DFT results

With r²SCAN, we obtain for the (112) surface of YIr₃P [I4mm] a surface energy of 1.68 J/m².
Calculations on realgar (As₄S₄) [P2₁/c] with a thermal average over PBEsol's bands (fitted to HSE06's) yield a holes' conductivity mass on HSE06's bands of 1.324 mₑ.
With r2SCAN, of the electrons alone, at long wavelengths, we obtain for chalcopyrite AgAlTe₂ a birefringence of 0.034 and a refractive index of 2.758.
Calculations on Sc2SeS2 [Immm] with Boltzmann equation in the hybrid HSE06 yield a share of the lattice thermal conductivity that is tunnelling between modes at 300 K by the Boltzmann equation in HSE06 of 1.56 %, a ratio of the lattice thermal conductivity in HSE06 at 300 K in the best direction to that in the worst of 1.79, a lattice thermal conductivity in HSE06 at 300 K in the worst direction of 6.95 W/(m K), a mean width of the phonons, as a share of their frequency, in HSE06 at 300 K of 1.6 % and a mean lattice thermal conductivity at 300 K by the Boltzmann equation in HSE06 of 9.64 W/(m K).
With r²SCAN, we obtain for TiP-type ZrP a shear modulus of 86 GPa and a Young's modulus of 214 GPa.
Calculations on CuAl5 [P4/mmm] with linear response in PBEsol yield an electron-phonon coupling λ of 0.42.
Experimentally, GaO(OH) (phase not stated) has a density of 5.23 g/cm³ (orthorhombic). Calculations on β-GaO(OH) with r2SCAN+rVV10 yield a density of 5.47 g/cm³, an energy above competing phases of 10 meV/atom and a cohesive energy of 4.54 eV/atom.
Calculations on the (001) surface of Sc₂Co₃Ga₅ [Ibam] with r²SCAN yield a surface energy of 1.58 J/m².
With r²SCAN, we obtain for TiTa₆W₅ [Immm] a density of 16.84 g/cm³, an energy above competing phases of 13 meV/atom, a cohesive energy of 7.74 eV/atom and a states at Fermi level of 0.80 per eV per atom.
Calculations on mullite-type Bi₂Fe₂Al₂O₉ with r2SCAN+U yield a largest atomic moment of 3.97 μB, a magnetisation of 0.00 T and a lead of parallel spins over the best other order of -15 meV per magnetic atom.
With r2SCAN+rVV10, we obtain for Ca3AlAs3 [Pnma] an energy of formation of -1.27 eV per atom.
Calculations on ScInTe₃ [R3m] with optB88-vdW yield a net moment of 0.00 μB per atom.
With Boltzmann equation in r2SCAN, we obtain for Rb₂B₂Se₇ [C2/c] a share of the lattice thermal conductivity that is tunnelling between modes at 300 K by the Boltzmann equation in r2SCAN of 22.00 %, a ratio of the best direction's lattice thermal conductivity to the worst's at 300 K by the Boltzmann equation in r2SCAN of 2.71, a lattice thermal conductivity in its worst direction at 300 K by the Boltzmann equation in r2SCAN of 0.38 W/(m K), a mean width of the phonons, as a share of their frequency, at 300 K by the Boltzmann equation in r2SCAN of 3.70 % and a mean lattice thermal conductivity in r2SCAN at 300 K of 0.60 W/(m K).
With the Boltzmann equation for a metal (r2SCAN, scaled by Ziman's formula, with PBEsol's spin-orbit correction), we obtain for SrAuGa [Imm2] a phonon-limited resistivity at 77 K by Ziman's formula in r2SCAN, with any correction for spin-orbit coupling of 9.76 μΩ cm.
Calculations on La₂SnO [P4/nmm] with Boltzmann equation in r2SCAN (remark: without scattering by electrons; metallic, and in good metals electrons carry most of the heat; the lattice part leaves out scattering by electrons, so may be too high) yield a ratio of the best direction's lattice thermal conductivity to the worst's at 300 K by the Boltzmann equation in r2SCAN of 2.46, a lattice thermal conductivity in its worst direction at 300 K by the Boltzmann equation in r2SCAN of 3.28 W/(m K) and a mean lattice thermal conductivity in r2SCAN at 300 K of 6.47 W/(m K).
Calculations on Cs₃AuSi₄ [Pmmn] with r²SCAN yield a shear modulus of 11 GPa and a Young's modulus of 27 GPa.
With DD-RSH-CAM with spin-orbit coupling, we obtain for SrGaGeH [P3m1] a computed band gap of 0.91 eV.
With r²SCAN, we obtain for Zr₆MnZn₅ [P4/mmm] a volume of 18.4 Å³ per atom.
With HSE, we obtain for In₄GeS₄ [Pa3̄] a computed least direct gap of 2.09 eV.
Calculations on Rb₂SiAs₂ [Ibam] with r²SCAN yield a lattice thermal conductivity in its best direction at 300 K by the Boltzmann equation in r2SCAN of 2.47 W/(m K).
Calculations on CaO₃ [Aea2] with Boltzmann equation in r2SCAN yield a share of the lattice thermal conductivity that is tunnelling between modes at 300 K by the Boltzmann equation in r2SCAN of 13.38 %, a ratio of the best direction's lattice thermal conductivity to the worst's at 300 K by the Boltzmann equation in r2SCAN of 1.14, a lattice thermal conductivity in its worst direction at 300 K by the Boltzmann equation in r2SCAN of 2.76 W/(m K), a mean width of the phonons, as a share of their frequency, at 300 K by the Boltzmann equation in r2SCAN of 5.71 % and a mean lattice thermal conductivity in r2SCAN at 300 K of 3 W/(m K).
With HSE, we obtain for double perovskite Ca₂AlNbO₆ a computed least direct gap of 5.25 eV, a density of 4.46 g/cm³ and an energy above competing phases of -12 meV/atom.
Calculations on Zn2Si2As3P [C2] with HSEsol yield an energy of formation of -0.30 eV per atom.
With r²SCAN, we obtain for Ta5Ge3B [P63/mcm] a bulk modulus of 218 GPa.
With r2SCAN+rVV10, we obtain for BiTe₂ [C2/m] a volume of 34.7 Å³ per atom.
With G₀W₀@r2SCAN, we obtain for Nb5Se4 [I4/m] a lifetime of electrons at 2 eV by G0W0 of 6.2 fs, an inelastic mean free path of electrons at 2 eV by G0W0 of 1.5 nm, an inelastic mean free path of electrons at 5 eV by G0W0 of 0.6 nm, a lifetime of holes at 2 eV by G0W0 of 6.8 fs and an inelastic mean free path of holes at 2 eV by G0W0 of 1.6 nm.
Calculations on C15 YFe₂ [Fd3̄m] with r²SCAN yield an energy of formation of 0.04 eV per atom.
Calculations on Ag₆CrCl₁₂ [R3̄] with r2SCAN, with independent particles yield a film's extinction coefficient k at 193 nm of 0.59 and a film's refractive index n at 193 nm of 1.91.
Calculations on La₅IrSe₄ [I4/mmm] with optB86b-vdW yield a density of 7.21 g/cm³, an energy above competing phases of 17 meV/atom and a states at Fermi level of 0.68 per eV per atom.
With r²SCAN, we obtain for the (11-20) surface of ThSc2Co9 [R-3m] a work function of 3.93 eV.
When Ag2HgI4 (I-4) is measured, the band gap is 2.45 eV (nanostructure, diffuse reflectance). With HSE, we obtain for Ag₂HgI₄ [P4̄2m] a computed band gap of 2.03 eV.
Calculations on ScNi2Ge [P63/mmc] with phonons alone in PBEsol, at 300 K yield a mean free path of electrons at 300 K of 8.0 nm.